tetragonal hafnium(IV) oxide by DFT (PBEsol) => calculated band gap E$_{g}$ 4.58 eV; vs expt.: HfO2 (phase not stated): band gap 5.65 eV (indirect)
AlBN2 (Amm2) by HSE06@PBE => calculated band gap E$_{g}$ 4.15 eV
MoSSe (No. 8) by GLLB-SC => calculated band gap E$_{g}$ 1.27 eV; vs expt.: MoSSe (P3m1): optical gap 1.78 eV (film, 1 layer, 0 K, photoluminescence of the neutral exciton)
ScSb$_{3}$STe$_{5}$, sheet by HSE06 hybrid DFT (remark: doubtful: the step to a band edge, which was taken from another method's bands, may not hold here) => calculated band gap E$_{g}$ 1.08 eV
β-GaS (P63/mmc), sheet, 4 layers by HSE06@PBE => calculated band gap E$_{g}$ 2.45 eV; vs expt.: GaS (hexagonal layered, P63/mmc): optical gap 3.02 eV (few layers, film, 2 layers, UV-visible absorption spectroscopy)
intermetallic Hf$_{2}$ZrMoPb$_{2}$ (No. 71), (0 0 1) surface, film 22.7 angstroms in thickness by DFT (PBEsol) => calculated band gap E$_{g}$ 0.00 eV
orthorhombic PdS2 (Pbca) by r2SCAN meta-GGA (remark: doubtful: the gap is so narrow that the bands may be crossed or inverted) => calculated band gap E$_{g}$ 0.07 eV; vs expt.: band gap 0.8 eV (powder, upper end of quoted experimental range 0.7-0.8 eV)
thorium(IV) silicate (No. 141), (1 1 0) surface, film 5.0 angstroms in thickness by HSEsol => calculated band gap E$_{g}$ 5.31 eV
RuSbS (No. 14), (0 0 1) surface, film 11.5 angstroms in thickness by RPBE => calculated band gap E$_{g}$ 0.00 eV
elemental silicon, (1 1 1) surface, 12.6 Å slab, dangling bonds saturated with H by DFT-LDA => calculated band gap E$_{g}$ 0.88 eV; vs expt.: bulk Si (cubic, Fd-3m): band gap 1.12 eV (298 K)
Cs2PdI6 (I4/mmm), (100) surface, 13.3 Å film by DFT (PBEsol) => calculated band gap E$_{g}$ 0.40 eV
zinc-blende SnGe, (1 1 0) surface, 6.6 Å slab, dangling bonds saturated with H by RPBE => calculated band gap E$_{g}$ 1.09 eV
RbInTe2, (101) film, about 8 Å thick, with Cs for the outermost Rb by HSEsol => calculated band gap E$_{g}$ 2.04 eV
SnC, sheet by PBE+SOC => calculated band gap E$_{g}$ 1.14 eV
Mg$_{3}$CdN$_{2}$I$_{2}$ (No. 35) by HSE06@PBE => calculated band gap E$_{g}$ 1.66 eV
NaBi (P4/mmm), (110) surface, 4.8 Å film by r²SCAN+D4 => calculated band gap E$_{g}$ 0.00 eV; vs expt.: bulk NaBi (P4/mmm): band gap 0 eV (a metal, no gap)
gallium aluminum arsenide Ga$_{3}$AlAs$_{4}$ (No. 156), (11-20) surface, film 6.0 angstroms in thickness by DFT (PBEsol) => calculated band gap E$_{g}$ 0.82 eV; vs expt.: Ga0.75Al0.25As (alloy, F-43m): band gap 1.81 eV (film, 300 K, direct, reflectivity)
potassium sodium nickel fluoride KNaNiF$_{6}$ (No. 216) by DFT (PBE) => calculated band gap E$_{g}$ 1.68 eV
CaF2 (Pnma) by GLLB-SC => calculated band gap E$_{g}$ 13.48 eV; vs expt.: CaF2 (Fm-3m): optical gap 11.11 eV (single crystal, synchrotron normal-incidence reflectance)
lithium tantalum niobium oxide Li$_{2}$TaNbO$_{6}$ (No. 146) by HSE06 hybrid DFT => calculated band gap E$_{g}$ 4.92 eV
ScBSe$_{3}$ (No. 119), (1 0 0) surface, film 7.2 angstroms in thickness by DFT-LDA => calculated band gap E$_{g}$ 0.00 eV
Al$_{2}$PSb (No. 160), (11-20) surface, film 12.4 angstroms in thickness by PBE0@PBE => calculated band gap E$_{g}$ 1.83 eV
intermetallic IrAl$_{3}$ (No. 221), (1 1 1) surface, film 11.1 angstroms in thickness by r2SCAN meta-GGA => calculated band gap E$_{g}$ 0.00 eV
rutile titanium(IV) oxide (No. 136) by HSE06 hybrid DFT => calculated band gap E$_{g}$ 3.46 eV; vs expt.: band gap 3.0 eV (rutile, bulk)